First-principles data

r2SCAN meta-GGA gives Au$_{6}$PdBa$_{12}$ in R-3, rhombohedral a net magnetic moment μ of 0.00 μB per atom.
Meep, on r2SCAN+U with the gap of HSE06 gives RhVO$_{4}$ (rhodium orthovanadate) in Cc, monoclinic an ER of the wire-grid polarizer (WGP) at 365 nm of 25.6 dB and a wire grid polarizer transmission (365 nm) of 66 %.
r2SCAN meta-GGA predicts that K3Ba4AgHf4Ta4O24 in P-43m has a heat of formation of -3.21 eV per atom.
r2SCAN+rVV10 gives In$_{2}$Cu$_{2}$Te$_{3}$I$_{2}$ in C2, monoclinic an atomic volume of 32.1 Å³ per atom.
r2SCAN meta-GGA predicts that AlNiSi in F-43m, cubic has an atomic volume of 13.7 Å³ per atom.
perturbation theory (r2SCAN) gives CaBa$_{3}$Te$_{2}$S$_{3}$ in P6$_{3}$/m, hexagonal (temperature: 600, bands: hse06, carriers: electrons, doping: 19) an electronic contribution to the dielectric constant as entered in AMSET of 6.3.
Ziman's formula (on r2SCAN's electron-phonon coupling, with PBEsol's spin-orbit correction) gives TaGe2 in P6222 a (1/ρ)(dρ/dT) of the phonon-limited resistivity at room temperature in r2SCAN with any SOC correction of 0.361 % per K.
r2SCAN+rVV10 gives the (110) surface of Mg2HgZnSe4 in I-42m a specific surface energy of 0.52 J m⁻².
r2SCAN meta-GGA predicts that the (2-1-13) facet of Zn(OH)$_{2}$·H$_{2}$O in R3, rhombohedral (remark: perhaps lowered by a distortion) has a specific surface energy of 0.33 J m⁻².
r2SCAN meta-GGA gives IrLa$_{2}$O$_{6}$ in P2$_{1}$/c, monoclinic an atomic volume of 14.7 Å³ per atom.
r2SCAN+U predicts that Ni(BrO$_{3}$)$_{2}$ (nickel(II) bromate) in P2$_{1}$, monoclinic has an atomic volume of 14.1 Å³ per atom.
Boltzmann equation in PET-OMat, on a structure that the potential relaxed and DFT didn't predicts that BeCuO$_{2}$ in P-4m2, tetragonal (temperature: 300) has an average phonon thermal conductivity at room temperature from Boltzmann transport with an ML potential of 30.58 W/(m·K), a largest principal value of the lattice thermal conductivity tensor at room temperature (machine learning interatomic potential, phonon BTE) of 36.58 W/(m·K), a smallest eigenvalue of κ$_{lat}$ (ML potential, phonon BTE, T = 300 K) of 18.58 W/(m·K), an anisotropy factor κ$_{lat}$(max)/κ$_{lat}$(min) at room temperature from the BTE with MLIP force constants of 1.97, an isotropic average of κ$_{l}$ at room temperature in the absence of isotopic disorder (MLFF-based Boltzmann transport calculation) of 31.36 W/(m·K) and a mode-averaged relative phonon linewidth ⟨Γ/ω⟩ (MLFF + BTE, 300 K) of 0.80 %.
HSE06 hybrid DFT gives Ag$_{2}$Tl$_{2}$TeS in P2$_{1}$/m, monoclinic a theoretical smallest direct gap of 1.23 eV.
r2SCAN meta-GGA predicts that CdRbCsSiSe$_{4}$ in Pca2$_{1}$, orthorhombic has a theoretical smallest direct gap of 2.49 eV.
r2SCAN+rVV10 gives SnNa$_{4}$GeBr$_{2}$Cl$_{6}$ in Cm, monoclinic a crystal density of 2.96 g cm⁻³, an energy relative to competing phases of 39 meV per atom and a cohesive energy E$_{c}$ of 3.21 eV per atom.
HSEsol predicts that SnLuCsS$_{4}$ in P-1, triclinic has a heat of formation of -1.40 eV per atom.
perturbation theory (r2SCAN) gives Sn$_{2}$SeS in Pmc2$_{1}$, orthorhombic (temperature: 900, bands: hse06, carriers: holes, doping: 19) an electronic contribution to the dielectric constant as entered in AMSET of 13.9.
r2SCAN meta-GGA predicts that the (100) facet of Sr$_{4}$LiB$_{3}$P$_{6}$ in Im-3m, cubic has a specific surface energy of 0.68 J m⁻².
r2SCAN+rVV10 predicts that cinnabar-type mercuric selenide in P3$_{1}$21, trigonal has a theoretical band gap of 1.06 eV. In the lab, HgSe (F-43m) shows a band gap of 0.0 eV (zero-gap material).
r2SCAN meta-GGA gives V4PtB4 in Immm a heat of formation of -0.79 eV per atom.
Meep, on r2SCAN with the gap of HSE06 gives BiLaSr$_{4}$Te$_{4}$ in I4/m, tetragonal an ER of the wire-grid polarizer (WGP) at 248 nm of 37.0 dB and a wire grid polarizer transmission (248 nm) of 44 %.
a learned potential, harmonic, on a structure that the potential relaxed and DFT didn't gives CaSO4 in Cmcm a frequency of the softest zone-centre optic mode with a machine-learning interatomic potential (negative when imaginary) of -54 1/cm, a MLIP highest zone-center phonon frequency without the non-analytical correction of 1272 1/cm, a lowest phonon frequency at cell-doubling wavevectors from a machine-learning potential (negative if imaginary) of -64 1/cm, a most negative phonon frequency (MLIP, 0 if no imaginary modes) of -64 1/cm and a highest phonon wavenumber calculated with a machine-learning force field of 1278 1/cm. Experiment gives it a highest zone-centre phonon of 1160 cm⁻¹ (Raman).
HSE06 hybrid DFT gives InNa$_{3}$Cs$_{2}$O$_{4}$ in P2$_{1}$/c, monoclinic a theoretical band gap of 3.67 eV.
HSE06 with spin-orbit coupling where it matters, over all directions predicts that CoSbSe in P2$_{1}$3, cubic (carriers: both) has a CBM effective mass of 1.83 mₑ.